Measurements on ZnSiP2 (I-42d) find a band gap of 2.17 eV (chalcopyrite).
Task: estimate the r2SCAN meta-GGA result for chalcopyrite zinc silicon phosphide (I-42d).
Answer: theoretical E_g 1.55 eV

When NdOCl (P4/nmm) is measured, the band gap is 4.57 eV (nanostructure).
Q: What does HSE06 hybrid DFT give for matlockite-type neodymium oxychloride (remark: 4f levels left out)?
A: The theoretical E_g is 5.99 eV.

Task: estimate the HSE06 hybrid DFT result for HfSi2O6 (C2/c).
Answer: theoretical E_g 7.44 eV

Task: estimate the HSE06 hybrid DFT result for Ca7MnRu16O48 (P-31m).
Answer: theoretical E_g 2.15 eV